Computed values

HfSe3, sheet; r²SCAN; EA: 4.78 eV
Sn3SSe5 (space group P3m1, no. 156), Bi replacing Sn (site 3 of 3), 1 in every 12 substituted; PBE+D3(BJ); lattice parameter along the a axis: 3.821 Å; cell length c: 18.04 Å; mean dopant–neighbour distance over the 6 closest atoms: 2.833 Å; change in average atomic volume: 0.481 %
Cd5HgS3Te3 (space group Pm, no. 6), neutral missing Cd atom (site 2 of 5), 24-atom supercell; PBE; avg. 1NN radial relaxation around the defect (+ outward, − inward): -0.323 Å; largest displacement of a host atom: 1.235 Å
CaAg (space group Cmcm, no. 63), neutral Ag-on-Ca antisite defect, 24-atom supercell; PBE; N(E) within ~0.4 eV of EF: 0.502 states/eV per atom
In2GaAl2Sb5 (space group Imm2), (100) surface, 4.5 Å film; PBE; ionization potential (IP): 4.96 eV
BiSbSeTe2 (space group C2/m, no. 12); PET-OMat-S+D3(BJ) (machine-learned potential); isotropic shear modulus μ (Hill approximation): 17.86 GPa; Hill-averaged Young's modulus: 45.84 GPa
Mg3ZnCd2Te6 (space group Cm, no. 8); PET-OMat-S (machine-learned potential); shear sound speed (polycrystalline): 1.712 km/s; θD^el: 176.0 K
HfZr3Al12 (space group Amm2, no. 38); r²SCAN; mean Hf–neighbor distance (12 nearest neighbors): 2.890 Å
hexagonal ZnTe (space group P6_3mc, no. 186); PBEsol; lattice parameter along the a axis: 4.280 Å; cell length c: 7.046 Å [measured: a = 4.27, c = 6.99 Å (diffraction)]
NaTh3 (space group Pm-3m, no. 221); PBEsol; N(E) within ~0.4 eV of EF: 1.455 states/eV per atom
SrCu4As2 (space group R-3m, no. 166); PBEsol; N(E) within ~0.4 eV of EF: 0.255 states/eV per atom
2H-MoSe2, neutral missing Se atom, 24-atom supercell; GFN1-xTB (tight binding) (remark: doubtful: it relaxed to a cell whose proportions differ from the given one's by over 8%); theoretical ε(lowest unoccupied) − ε(highest occupied): 0.185 eV
InGaN2 (space group P3m1, no. 156), neutral missing In atom (site 1 of 3), 36-atom supercell; PBEsol (remark: doubtful: the moment doesn't fit the electron count, so bands are partly filled on this k-mesh); theoretical ε(lowest unoccupied) − ε(highest occupied): 0.000 eV
1T-HfSe2 (space group P-3m1), sheet, 1 layer; PBE0@PBE; ionization potential (IP): 6.29 eV
M-YNbO4; PBEsol; theoretical band gap: 3.57 eV [measured: band gap 4.55 eV (monoclinic fergusonite, powder, UV-vis diffuse reflectance)]
HfSiO4 (space group Cmmm, no. 65); HSE06@PBE; theoretical band gap: 3.78 eV [measured: HfSiO4 (amorphous): band gap 6.0 eV]
K9Te3H2F (space group P-3m1); HSE06@PBE; theoretical widest band gap in the vicinity of the Fermi level: 3.907 eV; theoretical ε(lowest unoccupied) − ε(highest occupied): 3.907 eV
Sn4C3Ge (space group R3m, no. 160), (11-20) facet, 7.5 Å thick film; r²SCAN; ionization potential (IP): 4.72 eV
Si3CGe2 (space group P3m1, no. 156), P replacing Ge (site 2 of 2), x_P = 25%; PBEsol; N(E) within ~0.4 eV of EF: 0.267 states/eV per atom
rock-salt SrTe, (110) facet, 4.7 Å thick film; vdW-DF (remark: doubtful: it includes the strain energy of another functional's geometry); E_surf: 0.59 J/m^2
Ag9Ga2Sn (space group P-3m1, no. 164); LDA (remark: doubtful: it includes the strain energy of another functional's geometry); formation enthalpy: 0.01 eV per atom
Zn2SnGeO6 (space group R3), Ga substituting for Zn (3-fold site), 1 in 8; PET-OMat-S+D3(BJ) (machine-learned potential); substitution energy: -0.25 eV
Be2TeSe (space group P-4m2, no. 115); PW91; mean clamped-ion dielectric constant: 6.817; polarization-averaged long-wavelength refractive index: 2.611
Li3Cd3Ag6Sn4 (space group Cm, no. 8); PBE; N(E) within ~0.4 eV of EF: 0.259 states/eV per atom; Li3Ag3Sn2–Cd3Ag3Sn2 mixing energy (Pmm2 endmembers as reference): -25.80 meV per atom
WMo2S6 (space group Cm, no. 8), Fe replacing Mo (site 2 of 2), 1 in every 6 substituted; PBE+D3(BJ); maximum site-projected spin moment: 1.077 μB
α-Ge3N4, neutral missing N atom (site 4 of 4), 28-atom supercell; revPBE (remark: doubtful: the moment doesn't fit the electron count, so bands are partly filled on this k-mesh); theoretical widest band gap in the vicinity of the Fermi level: 1.490 eV; theoretical ε(lowest unoccupied) − ε(highest occupied): 0.000 eV
Sc3CoC4 (space group Immm, no. 71), (100) facet, 3.4 Å thick film; LDA; N(E) within ~0.2 eV of EF: 0.934 states/eV per atom
YScAlN3 (space group Imm2, no. 44); PBE; mean atomic volume: 11.8 A^3/atom
HfTiGe2 (space group P2_1/m, no. 11), (010) facet, 7.6 Å thick film; PBEsol; E_surf: 1.73 J/m^2
Sc5AlN6 (space group C2/m, no. 12); PET-MAD-S 1.6+D3(BJ) (machine-learned potential); isotropic shear modulus μ (Hill approximation): 174.0 GPa; Hill-averaged Young's modulus: 410.4 GPa
WMo3S8 (space group P-6m2), Br substituting for S (site 4 of 4), 1 in 24; rVV10; lattice parameter along the a axis: 3.216 Å; cell length c: 25.00 Å; mean dopant–neighbour distance over the 3 closest atoms: 2.700 Å; change in average atomic volume: 0.576 %
CoFe2O4 (space group Fd-3m); PBE+U; maximum site-projected spin moment: 4.219 μB